Simulation summary

BaGeZn (space group P4/nmm); r2SCAN meta-GGA; volume 26.5 A^3/atom; vs expt.: BaGeZn (P63/mmc): volume = 27.68 Å³/atom (diffraction)
Al2B3N5 (space group R3m); r2SCAN meta-GGA; volume 7.7 A^3/atom